First-principles data

Ba3Al2Si2 (Immm), ε_biax = -1.5% in the (100) plane by PBE => volume 30.9 Å³ per atom [experimental value: unstrained Ba3Al2Si2 (Immm): volume = 29.86 Å³/atom (diffraction)]
SnGe3Te4 (Cm), ε_biax = -1.5% in the (001) plane by PET-OMat-S (machine-learned potential) => volume 29.2 Å³ per atom
Cd2SSe (P-4m2), +2% uniaxial strain along [100] by PET-OMat-S (machine-learned potential) => volume 28.1 Å³ per atom
YNi2Si2 (I4/mmm), at 6 GPa by PW91 => volume 14.5 Å³ per atom [experimental value: YNi2Si2 (I4/mmm) at ambient pressure: volume = 14.97 Å³/atom (diffraction)]